First-principles data

Task: estimate the DFT (r2SCAN) result for K2RuSe2 in Immm.
Answer: largest atomic moment 1.42 μB, magnetisation 0.00 T and lead of parallel spins over the best other order -158 meV per magnetic atom

Task: estimate the DFT (r2SCAN) result for Ag₄Y₅KO₁₀ in R3̄m, no. 166.
Answer: calculated band gap 2.98 eV

Task: estimate the hybrid DFT (HSE06) result for SnZrBa₂O₆ in P4/mmm, no. 123.
Answer: calculated least direct gap 4.30 eV
Experimentally, BaZr0.5Sn0.5O3 (alloy, Pm-3m) has a band gap of 4.2 eV (UV-vis diffuse reflectance at room temperature).

Task: estimate the DFT (r2SCAN) result for CoWB in P6̄2m, no. 189 (no spin).
Answer: calculated band gap 0.00 eV

Q: What does DFT (PBE) give for Tc₂UPa in Fm3̄m, no. 225?
A: The magnetic moment is 0.41 μB per atom.

Task: estimate the DFT (r2SCAN) result for full-Heusler SnHfCo₂.
Answer: formation energy -0.39 eV per atom

Q: What does DFT (r2SCAN) give for MgLaSb in P4/nmm, no. 129?
A: The magnetic moment is 0.15 μB per atom.

Task: estimate the DFT (r2SCAN) result for double perovskite BiLuBa₂O₆.
Answer: density 8.07 g/cm³, energy above competing phases -95 meV/atom and cohesive energy 5.45 eV/atom

Task: estimate the DFT (r2SCAN) result for LuTlO₂ in R3̄m, no. 166.
Answer: formation energy -2.55 eV per atom

Task: estimate the DFT (PBE) result for Li6PtS2 in Immm.
Answer: density 3.42 g/cm³, energy above competing phases 127 meV/atom and cohesive energy 3.33 eV/atom

Q: What does r2SCAN+U give for Cr₃Y₂O₁₂ in C2, no. 5 (element: Li)?
A: The mean voltage of filling it with Li is 2.87 V and the capacity on filling it with Li is 99 mAh/g.

Task: estimate the DFT (r2SCAN) result for VAgO₃ in C2/c, no. 15.
Answer: density 4.55 g/cm³, energy above competing phases 65 meV/atom and cohesive energy 5.00 eV/atom
Experimentally, VAgO3 (orthorhombic) has a density of 5200 kg/m³.